DFT results

Crystal, Space group, Case, Theory, Remark, Net magnetic moment [μB per atom], observed
Mn2Fe4CdPb, R-3m, -, LDA, -, 1.71, -
Co₅Cu, P6̄2m, "under uniaxial strain of +3.6% in the [11̄00] direction, other dimensions fixed", WC, -, 1.35, -
CaMnN₂, P6₃/mmc, (112̄0)-plane biaxial strain: +1.5%, rSCAN, -, 0.75, -
TaNb₅Co₁₀C₄, P4/m, -, PBE, -, 0.36, -
MgGd₂Ge₂, P4/mbm, (100)-plane biaxial strain: -0.5%, PBEsol, -, 2.83, -
LaSm, R-3m, -, PBE, -, 3.31, -
Mn₂HgCd, Fm3̄m, "under uniaxial strain of +2.4% in the [111] direction, other dimensions fixed", LDA, -, 0.00, -
TiCrCN, R3m, -, LAK, not the ground state, 0.62, -
CdCoO₂, P4̄m2, -, RPBE, not the ground state, 0.76, -
Mo₄FeCoB₄, P4/m, (110)-plane biaxial strain: -2%, revPBE, -, 0.19, -
FeCo₆Pt₇, P4/mmm, -, r²SCAN, -, 1.31, -
Sr₂CoTeO₆, I4/m, -, PBE, -, 0.31, -
Rb₃Mg₂NiF₉, P6₃/mmc, -, PBE+U, -, 0.13, -
NaLi2Mn6O12, P-3, -, r²SCAN, -, 1.00, -
MnFeNi2, Pmmm, "-3.6% biaxial strain in the (001) plane, other dimensions held", PBEsol, -, 0.00, -
CoAl (cobalt aluminide), P6₃/mmc, "collinear AFM, moments changing sign from one (0001) plane to the next", PBEsol, -, 0.00, -
Cr₂Te₃ (chromium(III) telluride), R3̄, -, LDA, -, 0.02, "CrTe1.5 (alloy, P-31c): saturation moment per atom = 0.72 μB (5 K, magnetisation isotherm)"
CrTaO4, Pmn21, spins ferromagnetic, r2SCANh, -, 0.50, -
Zn2Mn3O8, C2/m, -, r²SCAN, -, 0.69, -
Cs₂RbMnF₅, P4/mbm, -, PBE+U, -, 0.56, -
FeCoPtNi, Pmmm, "under uniaxial strain of +1.5% in the [010] direction, other dimensions fixed", PBEsol, -, 1.41, "unstrained Fe0.25Co0.25Ni0.25Pt0.25 (alloy, Fm-3m): saturation moment per atom = 1.464 μB (magnetization isotherm at 50 K)"
bcc iron, -, -, PBEsol, -, 2.20, saturation moment per atom = 2.22 μB (bulk)
Sr₂TiReO₆, Fm3̄m, -, PBE, -, 0.00, -
delafossite EuCuO₂, -, -, PBE, -, 1.50, -
FeCrO₄ (iron(II) chromate), -, 2D sheet, PBEsol, -, 0.67, -
MnGa₂S₄ (manganese thiogallate), -, "2D sheet, biaxial in-plane strain ε = +2.25%", PBE+rVV10L, -, 0.64, -
tetrataenite (NiFe), -, under uniaxial strain of +1.5% in the [100] direction, LDA, -, 1.50, "unstrained Fe0.5Ni0.5 (alloy, Fm-3m): saturation moment per atom = 1.65 μB (magnetisation)"
cubic Sr2NiWO6, Fm-3m, -, LDA, "doubtful: the run may have ended in a false, metastable or unconverged electronic or spin state", 0.00, -
NaFeO2, R-3m, -0.8% uniaxial strain along [0001], PBEsol, -, 0.25, -
TiVO₄, P2₁/m, (100)-plane biaxial strain: -3%, PBE+U, -, 0.17, -
CuIn₂GeO₆, P6̄m2, "(112̄0) in-plane biaxial strain of +3%, no out-of-plane cell relaxation", LDA, -, 0.10, -
MnHfO₃, R3c, (0001)-plane biaxial strain: -0.75%, PBEsol+U, -, 0.00, -